First-principles data

DFT (PBE) run on orthorhombic ZnIn2Se4 (zinc indium selenide) [No. 39] finished: theoretical lowest direct bandgap = 0.953 eV [observed: ZnIn2Se4 (alloy, I-42m): smallest direct gap = 1.82 eV]
MACE-MPA-0 (machine-learned potential) run on tetragonal Co-Ni-Al compound CoNiAl4 [No. 129] finished: ΔHf = -0.37 eV/atom
HSEsol run on orthorhombic BaSrRu2O6 (barium strontium ruthenium oxide) [No. 44] finished: theoretical bandgap = 0.00 eV
r2SCAN meta-GGA run on Cu2HgSiTe4 [Ama2] finished: electron band mass = 0.07 mₑ
r2SCAN meta-GGA run on defect chalcopyrite CdGa2Se4, +0.75% biaxial strain in the (110) plane finished: theoretical bandgap = 1.88 eV [observed: unstrained CdGa2Se4 (I-4): band gap = 2.47 eV (powder, 295 K, diffuse reflectance)]
HSE06@PBE run on hexagonal InS (indium sulfide) [No. 194] finished: theoretical bandgap = 1.52 eV [observed: InS (orthorhombic, Pnnm): band gap = 2.11 eV (single crystal, 10 K, optical absorption)]
GLLB-SC run on Pb2ZrTiO6 [I4mm] finished: theoretical lowest direct bandgap = 4.546 eV
PET-OMat-S (machine-learned potential) run on La2Ir2I [P63/mmc] (remark: without LO-TO splitting) finished: highest Γ-point phonon frequency = 207 cm-1
DFT-LDA run on LaRh2As2 [P4/nmm], +1.5% biaxial strain in the (001) plane, other dimensions held finished: density of states within about 0.2 eV of the Fermi energy = 0.758 states/eV per atom
r2SCAN meta-GGA run on monoclinic AsNb2O10Ta [No. 6] finished: distance from arsenic to the closest atom in its first coordination shell = 1.659 Å, maximum distance from As to its first-shell neighbors = 1.948 Å
DFT (PBE) run on rhombohedral Hf3NbC4 (hafnium niobium carbide) [No. 166] finished: ΔHf = -0.93 eV/atom
r²SCAN+D3(BJ) run on orthorhombic BaIO2Sc [No. 63] finished: ΔHf = -3.08 eV/atom